Computed values

At the r2SCAN+rVV10 level, Mo2TiPtSe8 in P2/m (at 2 GPa) shows a lattice constant a of 6.145 Å, a lattice constant b of 3.469 Å, a lattice constant c of 11.58 Å, a density of 7.174 g/cm³, a mean distance to the nearest neighbour of 2.528 Å and a mean distance from the Mo site to its 6 nearest neighbours of 2.543 Å.
According to HSE, Sc$_{2}$VAsO$_{8}$ in I$\bar{4}$ (uniaxial [001] strain of +2%) has a lattice constant a of 4.809 Å, a lattice constant c of 10.89 Å, a density of 4.532 g/cm³, a mean distance to the nearest neighbour of 1.787 Å, a shortest distance from Sc to its first shell of neighbours of 2.161 Å and a longest distance from Sc to its first shell of neighbours of 2.335 Å.
According to HSE, Pt2SnGeSe2 in P21 (-4.5% biaxial strain in the (001) plane) has a lattice constant a of 5.881 Å, a lattice constant b of 5.853 Å, a lattice constant c of 6.392 Å, a density of 11.17 g/cm³, a mean distance to the nearest neighbour of 2.464 Å and a shortest distance from Pt to its first shell of neighbours of 2.439 Å.
At the HSE level, BaSr$_{2}$CaS$_{4}$ in Cmmm shows a lattice constant a of 8.563 Å, a lattice constant b of 12.10 Å, a lattice constant c of 4.272 Å, a density of 3.609 g/cm³, a mean distance to the nearest neighbour of 2.973 Å and a shortest distance from Ba to its first shell of neighbours of 3.128 Å.
At the GGA-PBEsol level, CrIr3 in Pm-3m shows a lattice constant a of 3.775 Å, a density of 19.40 g/cm³, a mean distance to the nearest neighbour of 2.670 Å, a shortest distance from Cr to its first shell of neighbours of 2.670 Å and a longest distance from Cr to its first shell of neighbours of 2.670 Å. Experimentally, it has a = 3.801 Å (α', ordered Cu3Au type).
According to HSE, Li2SrGeSe4 in I-42m (at 1 GPa) has a lattice constant a of 6.851 Å, a lattice constant c of 8.027 Å, a density of 4.320 g/cm³, a mean distance to the nearest neighbour of 2.507 Å, a shortest distance from Sr to its first shell of neighbours of 3.214 Å and a longest distance from Sr to its first shell of neighbours of 3.292 Å.
At the GGA-PBEsol level, BeZn$_{3}$S$_{2}$Se$_{2}$ in R3m shows a lattice constant a of 3.801 Å, a lattice constant c of 37.29 Å, a density of 4.562 g/cm³ and a mean distance to the nearest neighbour of 2.275 Å.
At the HSE level, barium stannate in R$\bar{3}$ (under 15 GPa) shows a lattice constant a of 5.550 Å, a lattice constant c of 16.04 Å, a density of 7.079 g/cm³, a mean distance to the nearest neighbour of 2.116 Å, a shortest distance from Ba to its first shell of neighbours of 2.491 Å and a longest distance from Ba to its first shell of neighbours of 2.677 Å. In the lab, BaSnO3 (Pm-3m) at ambient pressure shows a density of 7.238 g/cm³.
According to GGA-PBEsol, HfFeNi$_{6}$ in P4/mmm (uniaxial [001] strain of +2%) has a lattice constant a of 5.062 Å, a lattice constant c of 3.624 Å, a density of 10.49 g/cm³, a mean distance to the nearest neighbour of 2.475 Å, a shortest distance from Hf to its first shell of neighbours of 2.531 Å and a longest distance from Hf to its first shell of neighbours of 2.599 Å.
According to r²SCAN, Heusler NbRu$_{2}$Al has a lattice constant a of 6.155 Å, a density of 9.173 g/cm³ and a mean distance to the nearest neighbour of 2.665 Å. When it is measured, a = 6.15 Å (295 K, powder X-ray diffraction).
According to r²SCAN, CeIrAl$_{4}$Ga$_{2}$ in P4/mmm (under 3 GPa) has a lattice constant a of 4.184 Å, a lattice constant c of 8.125 Å, a density of 6.768 g/cm³, a mean distance to the nearest neighbour of 2.547 Å, a shortest distance from Ce to its first shell of neighbours of 3.184 Å and a longest distance from Ce to its first shell of neighbours of 3.415 Å.
At the r²SCAN level, K$_{3}$Mg$_{2}$F$_{7}$ in I4/mmm ((001) in-plane biaxial strain of -2%) shows a lattice constant a of 3.881 Å, a lattice constant c of 21.29 Å, a density of 3.095 g/cm³, a mean distance to the nearest neighbour of 2.142 Å, a shortest distance from K to its first shell of neighbours of 2.642 Å and a longest distance from K to its first shell of neighbours of 2.792 Å.
At the r²SCAN level, Pd7In in I4/mmm (at 5 GPa) shows a lattice constant a of 3.917 Å, a lattice constant c of 15.73 Å, a density of 11.83 g/cm³, a mean distance to the nearest neighbour of 2.758 Å, a shortest distance from In to its first shell of neighbours of 2.769 Å and a longest distance from In to its first shell of neighbours of 2.791 Å.
At the GGA-PBEsol level, Np$_{2}$Se$_{5}$ in P4$_{2}$/nmc shows a lattice constant a of 5.396 Å, a lattice constant c of 10.31 Å, a density of 9.608 g/cm³ and a mean distance to the nearest neighbour of 2.735 Å. Experiment gives it a = 5.449, c = 10.643 Å (100 K, diffraction).
According to HSE, chalcopyrite AgAlSe2 in I-42d (-1% biaxial strain in the (001) plane) has a lattice constant a of 5.947 Å, a lattice constant c of 11.12 Å, a density of 4.944 g/cm³, a mean distance to the nearest neighbour of 2.461 Å, a shortest distance from Ag to its first shell of neighbours of 2.661 Å and a longest distance from Ag to its first shell of neighbours of 2.661 Å. Experiment gives unstrained AgAlSe2 (chalcopyrite, I-42d) a = 5.968, c = 10.77 Å (298 K) and a density of 5.07 g/cm³ (X-ray).
At the r²SCAN level, barium bismuthate in Pm$\bar{3}$m (under 8 GPa) shows a lattice constant a of 4.291 Å, a density of 8.285 g/cm³, a mean distance to the nearest neighbour of 2.323 Å, a shortest distance from O to its first shell of neighbours of 2.146 Å, a longest distance from O to its first shell of neighbours of 2.146 Å and a change in volume of -5.595 %. Measurements on BaBiO3 (orthorhombic) at ambient pressure find a density of 7.88 g/cm³.
According to HSE06+D3, C5H11NO5 in Cc (at 4 GPa) has a lattice constant a of 9.037 Å, a lattice constant b of 10.02 Å, a lattice constant c of 7.628 Å, a density of 1.754 g/cm³, a mean distance to the nearest neighbour of 1.096 Å and a shortest distance from H to its first shell of neighbours of 0.982 Å.
At the r²SCAN level, Al$_{4}$N$_{2}$PAs in R3m ((11$\bar{2}$0) in-plane biaxial strain of +1.2%) shows a lattice constant a of 3.512 Å, a lattice constant c of 35.63 Å, a density of 3.197 g/cm³, a mean distance to the nearest neighbour of 2.044 Å, a shortest distance from N to its first shell of neighbours of 1.898 Å and a longest distance from N to its first shell of neighbours of 2.119 Å.
According to r2SCAN+rVV10, AlBN$_{2}$ in C2/m has a lattice constant a of 13.40 Å, a lattice constant b of 2.745 Å, a lattice constant c of 4.985 Å, a density of 2.504 g/cm³, a mean distance to the nearest neighbour of 1.531 Å and a β of the conventional cell of 107.9 °.
According to r²SCAN, Ta2Nb2SiC2 in R3m (-1.2% biaxial strain in the (0001) plane) has a lattice constant a of 3.078 Å, a lattice constant c of 35.51 Å, a density of 10.26 g/cm³, a mean distance to the nearest neighbour of 2.259 Å, a shortest distance from C to its first shell of neighbours of 2.166 Å and a longest distance from C to its first shell of neighbours of 2.181 Å.
According to r²SCAN, As4Te3 in R-3m (+1.6% biaxial strain in the (0001) plane) has a lattice constant a of 4.059 Å, a lattice constant c of 39.24 Å, a density of 6.073 g/cm³, a mean distance to the nearest neighbour of 2.798 Å, a shortest distance from Te to its first shell of neighbours of 2.831 Å and a longest distance from Te to its first shell of neighbours of 2.995 Å.
According to rev-vdW-DF2, chromium sulfide chloride in P3m1 has a lattice constant a of 3.409 Å, a lattice constant c of 5.757 Å, a density of 3.426 g/cm³, a mean distance to the nearest neighbour of 2.372 Å, a shortest distance from Cr to its first shell of neighbours of 2.321 Å and a longest distance from Cr to its first shell of neighbours of 2.472 Å.
According to r²SCAN, ZrTa$_{2}$Mo$_{2}$C$_{5}$ in C2/m ((100) in-plane biaxial strain of +1%) has a lattice constant a of 10.49 Å, a lattice constant b of 3.189 Å, a lattice constant c of 7.937 Å, a density of 10.18 g/cm³, a mean distance to the nearest neighbour of 2.156 Å and a shortest distance from Zr to its first shell of neighbours of 2.279 Å.
At the r²SCAN level, Mn$_{2}$Fe$_{3}$Zn$_{4}$ in P$\bar{3}$m1 (under 12 GPa) shows a lattice constant a of 4.071 Å, a lattice constant c of 7.445 Å, a density of 8.374 g/cm³, a mean distance to the nearest neighbour of 2.441 Å and a mean distance from the Zn site to its 14 nearest neighbours of 2.655 Å.